Simulation summary

| formula | symmetry | case | theory | remark | result | lab value |
|---|---|---|---|---|---|---|
| germanium selenide (GeSe) | P6<sub>3</sub>mc, hexagonal | - | hybrid DFT (HSE06) | - | theoretical min. direct gap 2.33 eV | GeSe (Pnma): smallest direct gap = 1.15 eV (single crystal, room-temperature absorption) |
| cesium barium indium telluride (CsBaInTe<sub>3</sub>) | C2/m, monoclinic | - | r²SCAN+rVV10 | - | ρ<sub>calc</sub> 4.83 g/cm3; cohesive energy (E<sub>coh</sub>) 3.46 eV atom⁻¹ | - |
| ruthenium iridium phosphide (Ru<sub>2</sub>Ir<sub>4</sub>P<sub>3</sub>) | I-4m2, tetragonal | (001) face | RPBE | - | E<sub>ads</sub>(N) from RPBE -0.30 eV; E<sub>ads</sub>(O) from RPBE 0.46 eV; nitrogen adsorption energy minus oxygen adsorption energy calculated with the RPBE functional -0.76 eV | - |
| niobium platinum silicide (NbPtSi) | Pnma, orthorhombic | (001) face | DFT (r2SCAN) | - | work function φ 4.51 eV | - |
| La on 1-plane ZnSe on InP(110) | - | - | Our DFT code (PBE) | - | electron SBH 0.660 eV; ideal work of separation 2.32 J/m2 | - |
| SiC: 4H-SiC with 3 N added and 1 C removed, structure 4e7b4e | - | - | Our DFT code (PBEsol) | - | energy relative to the starting structure -0.26 eV | - |
| silver-doped SnSe with a dopant concentration of 10^19.3 cm⁻³, grown at 300 °C and anion share 1 | - | - | VASP (PBEsol with hybrid band edges) | in holes, at the solubility limit | log10 of the doping limit in cm⁻³ 18.20 | - |
| lithium barium oxide (Li<sub>2</sub>BaO<sub>2</sub>) | I4/mcm, tetragonal | - | DFT (r2SCAN) | - | ρ<sub>calc</sub> 4.37 g/cm3; cohesive energy (E<sub>coh</sub>) 4.39 eV atom⁻¹ | - |
| (10-10) MgZn2-type KNa<sub>2</sub> surface | - | - | PET-MAD (on structures that it relaxed, not DFT) | - | energy barrier for dissociating gaseous NH<sub>3</sub> on the surface from a machine learning force field (MLFF), with structures optimised by the same model 1.15 eV; energy barrier for NH<sub>3</sub>(ads) dissociation from a machine learning force field (MLFF), with structures optimised by the same model 1.58 eV | - |
| Pb<sub>3</sub>ZnTiGe<sub>4</sub>O<sub>14</sub> | C2, monoclinic | - | DFT (r2SCAN) | - | net magnetization 0.00 Bohr magnetons per atom | - |
| Ba impurity in a 10 nm Ga<sub>23</sub>In<sub>13</sub>N<sub>36</sub> layer | - | - | VASP (PBE+U) | - | defect level position above E<sub>v</sub> 0.9486 eV; energy barrier for electron capture 0.202 eV; log₁₀ τ<sub>SRH</sub> -7.54 s; IQE (1000 A/cm²) 46.7 % | - |
| BaBiO<sub>2</sub>I | Cmcm, orthorhombic | - | r²SCAN+rVV10 | - | ρ<sub>calc</sub> 6.76 g/cm3; energy relative to the most stable decomposition products -82 meV atom⁻¹; cohesive energy (E<sub>coh</sub>) 4.45 eV atom⁻¹ | - |
| lithium iodate (LiIO<sub>3</sub>) | R-3, rhombohedral | - | HSE06+D3 | - | cell volume per atom 13.5 Å^3/atom | LiIO3 (P42/n): volume = 14.76 Å³/atom (diffraction) |
| +2%-strained surface with Br-Si-O-Si(NH)(O)-Br dimer units | - | - | VASP (PBE, half hole) | - | ΔBE(O 1s) -0.66 eV; Si 2p chemical shift for the right-hand atom 3.08 eV | - |
| cerium actinium oxide (Ce<sub>2</sub>Ac<sub>2</sub>O<sub>7</sub>) | Fd-3m, cubic | - | DFT (r2SCAN) | - | ρ<sub>calc</sub> 7.60 g/cm3; energy relative to the most stable decomposition products -28 meV atom⁻¹; cohesive energy (E<sub>coh</sub>) 6.86 eV atom⁻¹ | - |
| yttrium tungsten oxide (Y<sub>6</sub>WO<sub>12</sub>) | R-3, rhombohedral | - | PET-MAD corrected by r²SCAN, by classical dynamics | - | activation energy of oxygen self-diffusion with 2% vacancies on the oxygen sublattice from molecular dynamics with a DFT-corrected interatomic potential 1.27 eV | - |
| cadmium bromide (Cd<sub>2</sub>Br<sub>3</sub>) | P-3m1, trigonal | - | r²SCAN+rVV10 | - | ρ<sub>calc</sub> 4.83 g/cm3; energy relative to the most stable decomposition products 203 meV atom⁻¹; cohesive energy (E<sub>coh</sub>) 2.14 eV atom⁻¹ | - |
| LaMgPbSb | P4/nmm | - | DFT (r2SCAN) | - | ρ<sub>calc</sub> 7.09 g/cm3; energy relative to the most stable decomposition products 88 meV atom⁻¹; cohesive energy (E<sub>coh</sub>) 3.49 eV atom⁻¹; density of states at the Fermi level 0.36 per eV per atom | - |
| −3% strained C-terminated 3C-SiC(111) surface functionalized with ⅔ CN and ⅓ As | - | - | VASP (PBE) | - | ΔE<sub>graft</sub> 0.606 eV per site; ionisation potential I<sub>p</sub> 9.42 eV; electron affinity 8.30 eV | - |
| 1,1-difluoro-N,N-dimethylsilanamine at 400 °C | - | - | B3LYP-D3(BJ) saddle energies with OrbMol vibrations in transition-state theory | - | log10 of the selectivity toward oxide 3.62 | - |
| RbSrPd<sub>4</sub> intermetallic | F-43m, cubic | (110) face | DFT (r2SCAN) | - | specific surface energy 0.89 J/m2 | - |
| ordered Na<sub>0.2</sub>Li<sub>0.8</sub>H | I4/m, tetragonal | - | hybrid DFT (HSE06) | - | theoretical band gap 4.34 eV | - |
| Ca in Al15Ga21N36 | - | - | HSE06 with charge correction, and PBE+U band edges corrected to HSE06 | - | defect level position above E<sub>v</sub> 1.002 eV | - |
| (100) defect chalcopyrite mercury thiogallate surface | - | - | band alignment in G0W0 (on r²SCAN's bands) | - | G0W0 ionization potential 8.04 eV; depth of the G0W0 conduction band minimum below the vacuum level at the most stable surface 5.01 eV | - |
| NiRh<sub>2</sub>Sb<sub>3</sub>Te<sub>3</sub> | Pmn2<sub>1</sub>, orthorhombic | - | DFT (r2SCAN) | - | formation energy from the elements -0.42 eV atom⁻¹ | - |
| NbN on nitride planes Al·Al·Al·Al·Ga·Al·Al·Al·Ga·Al·Al on GaN at +0% strain, In in channel plane 4 | - | - | Our DFT code (LDA) | planes in order from the GaN | sheet carrier density 23.1 10¹²/cm²; avg. barrier height 1.56 eV; minimum buckling height of the nitride planes 0.54 Å; depth of the 2DEG 7.46 Å; sub-band splitting 1.01 eV | - |
| niobium-doped MoS<sub>2</sub> with a dopant concentration of 10^20.7 cm⁻³, grown at 800 °C and anion share 0.7 | - | - | VASP (PBEsol) | - | log₁₀ of the free-hole density n<sub>h</sub> in cm⁻³ 20.70; acceptor ionisation energy 0.0980 eV; log₁₀ of the solute saturation concentration in cm⁻³ 20.71; thermodynamic supersaturation -0.00740 eV | - |
| In(SeO<sub>4</sub>)(OH) | Cc, monoclinic | - | DFT (r2SCAN) | - | ρ<sub>calc</sub> 4.27 g/cm3; energy relative to the most stable decomposition products -17 meV atom⁻¹; cohesive energy (E<sub>coh</sub>) 3.83 eV atom⁻¹ | - |
| magnesium boron nitride (Mg<sub>3</sub>BN<sub>3</sub>) | P6<sub>3</sub>/m, hexagonal | - | r²SCAN+rVV10 | - | net magnetization 0.00 Bohr magnetons per atom | - |
| HfW<sub>2</sub>Au intermetallic | P4/nmm, tetragonal | - | r²SCAN+rVV10 | - | formation energy from the elements -0.23 eV atom⁻¹ | - |
| CdTe: CdTe with 1 In and 1 P added, and 1 Cd and 2 Te removed, in charge state −2, structure f7cbbd | - | - | Our DFT code (PBEsol) | - | energy relative to the starting structure 0.12 eV | - |
| titanium copper silicide (TiCu<sub>2</sub>Si<sub>2</sub>) | Immm, orthorhombic | - | DFT (r2SCAN) | - | theoretical band gap 0.00 eV | - |